First-principles data

1. Pb2ZrTiO6 (lead zirconate titanate 50/50) in I4mm: DFT-HSE06 computed band gap 3.41 eV
2. GaB5P6 in Cm, -0.75% biaxial strain in the (001) plane: DFT-PBEsol (remark: doubtful: the gap is so narrow that the bands may be crossed or inverted) computed band gap 0.04 eV
3. Ce3 O8 Zr1 in P4/mmm: DFT-HSE06 computed band gap 3.60 eV
4. alpha-quartz silicon(IV) oxide, under uniaxial strain of -2% in the [0001] direction: PBE0@PBE computed band gap 8.47 eV [measured: unstrained SiO2 (quartz, P3121): band gap 9.0 eV (approximate)]
5. Zr3Nb3Ga2 in Pmm2, on the lattice of Ta3Nb3Ga2: WC computed band gap 0.00 eV
6. Al1 B3 N3 P1 in Pmm2, 1.5 GPa: HSE06@PBE computed band gap 2.15 eV
7. Pb8S2Se3Te3 in Pmm2, -1% uniaxial strain along [001]: HSE06@PBE computed band gap 0.71 eV
8. Al1 N2 W1 in Imm2, with the lattice vectors of VWN2: DFT-PBEsol computed band gap 0.00 eV
9. 10H-ZnS in P63mc, -0.8% biaxial strain in the (0001) plane: HSE06@PBE computed band gap 3.36 eV [measured: unstrained ZnS (β, F-43m): band gap 3.6 eV (0 K)]
10. lanthanum zirconium oxide pyrochlore, under uniaxial strain of +1.5% in the [001] direction: DFT-HSE06 computed band gap 5.56 eV
11. NbN (niobium(III) nitride) in Fm-3m, with the lattice vectors of ZrN: LDA+SOC computed band gap 0.00 eV [measured: unstrained NbN (Fm-3m): band gap 0 eV (a metal, no gap)]
12. Si7 Sn1 in Amm2: WC (remark: doubtful: the gap is so narrow that the bands may be crossed or inverted) computed band gap 0.10 eV
13. Nb2O5 in Pbam: HSE06@PBE computed band gap 4.42 eV [measured: Nb2O5 (phase not stated): band gap 3.4 eV (approximate)]
14. Ge1 O7 Sc2 Si1 in Cm: MS2 computed band gap 5.05 eV
15. rutile titanium(IV) oxide in P42/mnm: B3LYP computed band gap 3.65 eV [measured: band gap 3.1 eV (rutile, bulk)]
16. Pb1 Te3 Zn2 in P3m1: rev-vdW-DF2 computed band gap 0.69 eV